{"compound": "indium scandium oxide InScO3", "space_group": "#12", "system": "(100) face, slab thickness = 11.5 Å", "method": "PBEsol", "calculated band gap [eV]": 2.0}
{"compound": "Ge3C(100) surface", "space_group": "#115", "system": "slab thickness = 12.7 Å", "method": "PET-OMat-S (machine-learned potential)", "surface formation energy [J m⁻²]": 0.6}
{"compound": "TiNbCN", "space_group": "#12", "method": "r2SCAN", "average DOS within approximately ±0.2 eV of the Fermi level [states/eV per atom]": 0.353}
{"compound": "ZrGeSi", "space_group": "F222", "system": "(110) surface, 6.6 Å film", "method": "LDA", "surface formation energy [J m⁻²]": 2.1}
{"compound": "wurtzite boron nitride", "measured": "BN (F-43m): volume = 5.91 Å³/atom (diffraction)", "method": "PBE", "volume [Å³/atom]": 6}
{"compound": "MoSTe", "space_group": "#164", "method": "PBE+D3(BJ)", "remark": "doubtful: the gap is so narrow that the bands may be crossed or inverted", "calculated smallest valence-to-conduction band gap at the same k-point [eV]": 1.331}
{"compound": "CaMoO4", "space_group": "I41/a", "measured": "band gap = 3.79 eV (tetragonal scheelite, powder, UV-vis diffuse reflectance)", "method": "HSE06@PBE", "calculated smallest valence-to-conduction band gap at the same k-point [eV]": 5.245}
{"compound": "Al", "space_group": "Fm-3m", "system": "(311) surface, 6.1 Å film", "measured": "Al (fcc, Fm-3m): mean surface energy = 1.14 J/m²", "method": "EAM (force field)", "surface formation energy [J m⁻²]": 1.0}
{"compound": "ZrSiO4 (zirconium silicate)", "space_group": "#216", "system": "(110) face, slab thickness = 5.8 Å", "method": "r2SCAN", "remark": "doubtful: it includes the strain energy of another functional's geometry", "surface formation energy [J m⁻²]": 1.5}
{"compound": "HfSTe", "space_group": "#187", "system": "Se atom occupying a S lattice site (Se_S), site fraction 1/8", "method": "vdW-DF2", "remark": "doubtful: it includes the strain energy of another functional's geometry", "ΔE_sub [eV]": 0.5}
{"compound": "Ga3Al2AsSb4", "space_group": "Imm2", "system": "(100) surface, 8.6 Å film", "method": "rSCAN", "electron affinity [eV]": 4.2}
{"compound": "zinc-blende mercury telluride(110) surface", "system": "slab thickness = 9.2 Å", "method": "PET-OMat-S (machine-learned potential)", "surface formation energy [J m⁻²]": 0.1}
{"compound": "Mn-Ni-Al compound MnNiAl2", "space_group": "#123", "method": "PBEsol", "a-axis lattice constant [Å]": 4.053, "c lattice constant [Å]": 2.886}
{"compound": "ordered Ta0.5Nb0.5Co3", "space_group": "#187", "method": "r2SCAN", "a-axis lattice constant [Å]": 5.118, "c lattice constant [Å]": 4.114}
{"compound": "Ga2Te3 (gallium(III) telluride)", "space_group": "#9", "system": "(010) face, slab thickness = 14.2 Å", "method": "LDA", "average nearest-neighbor distance ⟨d_NN⟩ [Å]": 2.564, "slab thickness between the outermost nuclei [Å]": 12.26, "smallest interatomic separation [Å]": 2.464}
{"compound": "indium aluminum nitride InAl2N3", "space_group": "#156", "system": "neutral N monovacancy (V_N) (site 3 of 6), periodic cell with 48 atoms", "method": "WC", "remark": "doubtful", "total spin magnetic moment of the cell [μ_B]": 0.154, "largest on-site spin moment [μ_B]": 0.004}